Simulation summary

cubic perovskite SrSiO$_3$, potassium at the strontium position (KSr), on 1 of 8 sublattice sites; GGA-PBEsol; theoretical largest E$_g$ near the Fermi energy 2.993 eV; theoretical gap between the highest occupied and lowest unoccupied levels 0.000 eV
Hf4S7Te in Pm, Sb substituting for Te, 1 in 4; rVV10; density of electronic states g(E) within roughly 0.4 eV on either side of the Fermi level 0.161 states/eV per atom
orthorhombic LaI$_3$ in Cmcm, ultrathin sheet, 1L; HISS; theoretical VBM–CBM gap 3.4 eV; vs measured: bulk LaI3 (Cmcm): band gap 3.3 eV
rhombohedral InTi$_2$N in R$\bar{3}$m, (11$\bar{2}$0) surface, 6.1 Å thick film; r2SCAN meta-GGA; density of electronic states g(E) within roughly 0.2 eV on either side of the Fermi level 0.619 states/eV per atom
Sr4CaTe5 in I4/mmm, (110) surface, 13.1 Å film; N12; E$_{vac}$ − E$_{VBM}$ 4.2 eV
ZrCrB in P4/nmm, neutral B interstitial, 24-atom cell, from the pure elements; DFT-LDA (remark: doubtful: it includes the strain energy of another functional's geometry); defect formation enthalpy ΔH$_f$ 0.5 eV
tetragonal TiHf$_2$Mg$_2$ in I4/mmm, (110) surface, 8.5 Å thick film; DFT-LDA (remark: doubtful: it includes the strain energy of another functional's geometry); γ$_{surf}$ 1.8 J m⁻²
hexagonal Hf$_3$SrN$_4$ in P6$_3$/mmc, oxygen at the nitrogen position (ON) (6-fold site), on 1 of 24 sublattice sites; HSE06 hybrid DFT (remark: doubtful: it includes the strain energy of another functional's geometry); substitutional energy -1.3 eV
MgPt5P in P4/mmm, Sb substituting for P, 1 in 4; AM05; density of electronic states g(E) within roughly 0.4 eV on either side of the Fermi level 0.438 states/eV per atom
TaW2MoP4 in P3m1, Hf substituting for W (site 1 of 2), 1 in 8; r2SCAN meta-GGA; unit-cell edge length a 3.267 Å; lattice parameter c 12.94 Å; average distance from the dopant site to its 6 nearest neighbors 2.529 Å; relative change in volume per atom 1.244 %
MnFe5Ni6 in C2/m; GGA-PBEsol; aggregate compressional wave velocity V$_P$ 6.114 km s⁻¹; polycrystalline transverse sound velocity 3.410 km s⁻¹; Debye temperature Θ$_D$ from the average sound velocity 511.7 K
rhombohedral Ga$_2$Fe$_3$ in R$\bar{3}$m, (11$\bar{2}$0) surface, 8.1 Å thick film; HSE06 hybrid DFT (remark: doubtful: the cells may be in different spin or electronic states, so their differences needn't come from the stated change); magnetic moment per atom 1.7 Bohr magnetons per atom
trigonal Zn$_8$Ti$_3$Hf in P3m1; r2SCAN meta-GGA; unit-cell edge length a 5.061 Å; lattice parameter c 8.175 Å
wurtsalt ZnZrN2 in P3m1, P substituting for N (6-fold site), 1 in 18; GGA-PBEsol; theoretical largest E$_g$ near the Fermi energy 1.738 eV; theoretical gap between the highest occupied and lowest unoccupied levels 1.738 eV
CrFeSi in F-43m, (110) surface, 5.6 Å film; TM (remark: doubtful); magnetic moment per atom 0.5 Bohr magnetons per atom
cubic GaNiRuMg in F$\bar{4}$3m, (110) surface, 10.5 Å thick film; HISS (remark: doubtful); density of electronic states g(E) within roughly 0.2 eV on either side of the Fermi level 0.360 states/eV per atom
orthorhombic TaCl$_3$Br in Immm, neutral bromine self-interstitial (Br$_{i}$), 30 atoms per supercell; r²SCAN+D3(BJ); M$_{tot}$ per cell 1 μ_B; maximum local spin moment 0.299 μ_B
rhombohedral TlYSeTe in R3m, neutral yttrium vacancy defect (VY), 28 atoms per supercell, pure elements as reference; GAM (remark: doubtful: it includes the strain energy of another functional's geometry); defect formation enthalpy ΔH$_f$ 4.7 eV
trigonal IrMgRbCl$_6$ in P312, (11$\bar{2}$0) surface, 6.3 Å thick film; r2SCAN meta-GGA; CBM depth below vacuum 5.4 eV
Ti2MnTe6, As substituting for Te (next to 2 Mn and 1 Ti) in a sheet, 1 in 18; HISS; density of electronic states g(E) within roughly 0.4 eV on either side of the Fermi level 0.178 states/eV per atom; maximum local spin moment 4.325 μ_B
AlW, (001)-oriented film, ≈11 Å thick, Al → Ga substitution at the outermost Al sites; r2SCAN meta-GGA (remark: doubtful); density of electronic states g(E) within roughly 0.2 eV on either side of the Fermi level 0.519 states/eV per atom
trigonal ZrHf$_3$S$_7$Te in P3m1, phosphorus at the sulfur position (PS) (site 4 of 7), on 1 of 28 sublattice sites; MS-B86bl (remark: doubtful: it includes the strain energy of another functional's geometry); substitutional energy 2.7 eV
TaNbCAs in P-3m1, Si substituting for As, 1 in 8; HISS; density of electronic states g(E) within roughly 0.4 eV on either side of the Fermi level 0.242 states/eV per atom
B20 CoSi in P213, Ag substituting for Si, 3.12% Ag; DFT-LDA (remark: doubtful); M$_{tot}$ per cell 0.377 μ_B; maximum local spin moment 0.042 μ_B